DFT results

We ran PBEsol on Cd substituting for Ga in ScInGa2O6 (P-3m1) (1 in 6) and found that its lattice constant a is 3.351 angstrom, its unit cell dimension c is 11.96 angstrom, its average distance from the dopant site to its 5 nearest neighbors is 2.137 angstrom and its lattice volume change on a per-atom basis is 3.125 %. When LiNaS (F-43m) is calculated with PBE, the lattice constant a is 6.207 angstrom, the mass density is 1.722 g/cc, the average nearest-neighbor distance ⟨dNN⟩ is 2.688 angstrom and the mean Na–neighbor distance (4 nearest neighbors) is 2.688 angstrom. We ran PBE on a substitutional Sb impurity at the Se site in hexagonal FeSe (1 in every 16 substituted) and found that its lattice constant a is 3.848 angstrom, its unit cell dimension c is 5.017 angstrom, its average distance from the dopant site to its 6 nearest neighbors is 2.640 angstrom and its lattice volume change on a per-atom basis is 1.177 %. We ran PBE on LaYO3 (P3m1) and found that its lattice constant a is 3.816 angstrom and its unit cell dimension c is 6.054 angstrom. When a (11-20)-oriented film of CsBiF6 (thickness ≈ 8 Å) is calculated with PBEsol, the lattice constant a is 5.376 angstrom, the unit-cell parameter b is 7.155 angstrom, the average nearest-neighbor distance ⟨dNN⟩ is 2.140 angstrom and the vertical distance between the top and bottom atoms is 7.276 angstrom. When a substitutional C impurity at the N site (site 7 of 8) in ordered Ge0.5Si2.5N4 (Pm) (6.25% C doping) is calculated with PBEsol, the lattice constant a is 7.710 angstrom, the unit-cell parameter b is 2.957 angstrom, the unit cell dimension c is 7.697 angstrom, the average distance from the dopant site to its 3 nearest neighbors is 1.821 angstrom and the lattice volume change on a per-atom basis is 1.290 %. When In2GaSb3 (P3m1) is calculated with PBEsol, the lattice constant a is 4.518 angstrom and the unit cell dimension c is 11.08 angstrom. When VCo2NiSi2 (P21/m) is calculated with PBEsol, the lattice constant a is 5.530 angstrom, the unit-cell parameter b is 3.540 angstrom, the unit cell dimension c is 6.866 angstrom, the mass density is 7.008 g/cc, the average nearest-neighbor distance ⟨dNN⟩ is 2.286 angstrom and the lattice parameter β (conventional cell) is 90.13 deg. When ordered Si1.5Ge0.5C (P3m1) is calculated with PBEsol, the lattice constant a is 3.273 angstrom and the unit cell dimension c is 8.902 angstrom. We ran PBEsol on CdMgGa4O8 (F-43m) and found that its lattice constant a is 8.497 angstrom, its mass density is 5.885 g/cc, its average nearest-neighbor distance ⟨dNN⟩ is 2.007 angstrom and its mean Ga–neighbor distance (6 nearest neighbors) is 2.008 angstrom. We ran PBEsol on LaY3O6 (Cm) and found that its lattice constant a is 13.30 angstrom, its unit-cell parameter b is 3.673 angstrom, its unit cell dimension c is 6.500 angstrom, its mass density is 5.968 g/cc, its average nearest-neighbor distance ⟨dNN⟩ is 2.252 angstrom and its lattice parameter β (conventional cell) is 118.5 deg. When 2H-ScCuO2 (P63/mmc) is calculated with PBE, the lattice constant a is 3.249 angstrom and the unit cell dimension c is 11.46 angstrom. Experimentally, it has a = 3.217, c = 11.405 Å (200 K, diffraction). When HfSn3Se8 (P2/m) is calculated with PBE+D3(BJ), the lattice constant a is 6.031 angstrom, the unit-cell parameter b is 3.800 angstrom, the unit cell dimension c is 13.27 angstrom, the mass density is 6.369 g/cc, the average nearest-neighbor distance ⟨dNN⟩ is 2.704 angstrom and the lattice parameter β (conventional cell) is 91.08 deg. When GaAl2As3 (I-4m2) is calculated with PBE, the lattice constant a is 4.066 angstrom, the unit cell dimension c is 17.21 angstrom, the mass density is 4.066 g/cc, the average nearest-neighbor distance ⟨dNN⟩ is 2.485 angstrom and the shortest interatomic distance d_min is 2.482 angstrom. When a substitutional In impurity at the Si site in B27 TiSi (1 in every 16 substituted) is calculated with PBE, the lattice constant a is 6.585 angstrom, the unit-cell parameter b is 3.678 angstrom, the unit cell dimension c is 5.046 angstrom, the average distance from the dopant site to its 9 nearest neighbors is 2.716 angstrom and the lattice volume change on a per-atom basis is 2.368 %. When Fe (Fm-3m) is calculated with PBEsol (remark: doubtful), the lattice constant a is 3.403 angstrom, the mass density is 9.414 g/cc, the average nearest-neighbor distance ⟨dNN⟩ is 2.406 angstrom and the shortest interatomic distance d_min is 2.406 angstrom. In experiments on Fe (Fm-3m), a = 3.59 Å (fcc, metastable fcc phase). In experiments on Fe (α, Im-3m), the density is 7.87 g/cm³. We ran PBE on ordered AlP0.5As0.25Sb0.25 (Cm) and found that its lattice constant a is 13.48 angstrom, its unit-cell parameter b is 4.056 angstrom, its unit cell dimension c is 7.028 angstrom, its mass density is 3.218 g/cc, its average nearest-neighbor distance ⟨dNN⟩ is 2.436 angstrom and its lattice parameter β (conventional cell) is 100.0 deg. When PdZnAl4 (I422) is calculated with PBE, the lattice constant a is 6.237 angstrom, the unit cell dimension c is 5.021 angstrom, the mass density is 4.756 g/cc, the average nearest-neighbor distance ⟨dNN⟩ is 2.622 angstrom and the shortest interatomic distance d_min is 2.511 angstrom. We ran PBEsol on Ca2AuN (P21/m) and found that its lattice constant a is 3.513 angstrom, its unit-cell parameter b is 4.862 angstrom and its unit cell dimension c is 9.131 angstrom. When a substitutional Cu impurity at the Mn site in LiMnPO4 (I-4) (1 in every 5 substituted) is calculated with PBEsol, the lattice constant a is 4.857 angstrom, the unit cell dimension c is 7.232 angstrom, the average distance from the dopant site to its 4 nearest neighbors is 2.026 angstrom and the lattice volume change on a per-atom basis is -1.706 %. We ran PBE+D3(BJ) on a substitutional As impurity at the Te site (site 8 of 8) in ordered W0.75Mo0.25Te2 (Pm) (1 in every 16 substituted) and found that its lattice constant a is 6.286 angstrom, its unit-cell parameter b is 3.480 angstrom, its unit cell dimension c is 13.31 angstrom, its average distance from the dopant site to its 3 nearest neighbors is 2.602 angstrom and its lattice volume change on a per-atom basis is -1.724 %. We ran PBE on LiBaB3S6 (Cc) and found that its lattice constant a is 15.22 angstrom, its unit-cell parameter b is 8.913 angstrom, its unit cell dimension c is 8.510 angstrom, its mass density is 2.392 g/cc, its average nearest-neighbor distance ⟨dNN⟩ is 1.991 angstrom and its lattice parameter β (conventional cell) is 117.4 deg. In the lab, it shows a = 15.116, b = 8.824, c = 8.179 Å (diffraction, on the paper's own axes). We ran PBEsol on Al7As4Sb3 (R3m) and found that its lattice constant a is 4.164 angstrom and its unit cell dimension c is 71.54 angstrom. When a substitutional Pb impurity at the Ga site in Co3GaSnS2 (R-3m) (1 in every 4 substituted) is calculated with PBEsol, the lattice constant a is 5.230 angstrom, the unit cell dimension c is 12.88 angstrom, the average distance from the dopant site to its 6 nearest neighbors is 2.727 angstrom and the lattice volume change on a per-atom basis is 2.207 %. We ran LDA on a substitutional As impurity at the Se site (site 3 of 3) in ordered HgS0.375Se0.375Te0.25 (P3m1) (1 in every 9 substituted) and found that its lattice constant a is 4.266 angstrom, its unit cell dimension c is 28.23 angstrom, its average distance from the dopant site to its 4 nearest neighbors is 2.517 angstrom and its lattice volume change on a per-atom basis is -0.208 %. We ran PBEsol on Ta2NbRu3 (P4/mmm) and found that its lattice constant a is 3.040 angstrom and its unit cell dimension c is 10.12 angstrom. We ran PBEsol on a substitutional Se impurity at the N site (site 3 of 4) in α-Si3N4 (P31c) (1 in every 16 substituted) and found that its lattice constant a is 7.889 angstrom, its unit cell dimension c is 5.745 angstrom, its average distance from the dopant site to its 3 nearest neighbors is 2.322 angstrom and its lattice volume change on a per-atom basis is 3.985 %. When Li substituting for Cu in theta-Al2Cu (I4/mcm) (1 in 8) is calculated with LDA, the lattice constant a is 5.966 angstrom, the unit cell dimension c is 4.787 angstrom, the average distance from the dopant site to its 10 nearest neighbors is 2.528 angstrom and the lattice volume change on a per-atom basis is 0.530 %. When Ti2Ta2C3 (R3m) is calculated with PBEsol, the lattice constant a is 3.085 angstrom and the unit cell dimension c is 30.05 angstrom. We ran PBE+D3(BJ) on a substitutional Bi impurity at the Se site (site 3 of 4) in Sn3S2Se4 (P3m1) (6.25% Bi doping) and found that its lattice constant a is 3.806 angstrom, its unit cell dimension c is 17.96 angstrom, its average distance from the dopant site to its 3 nearest neighbors is 2.859 angstrom and its lattice volume change on a per-atom basis is 1.800 %. When ordered AgGa0.5Al0.5O2 (P-3m1) is calculated with PBEsol, the lattice constant a is 2.934 angstrom and the unit cell dimension c is 12.27 angstrom. We ran PBE+D3(BJ) on ordered Zr0.5Ti0.5SSe (P-3m1) and found that its lattice constant a is 3.562 angstrom and its unit cell dimension c is 11.61 angstrom.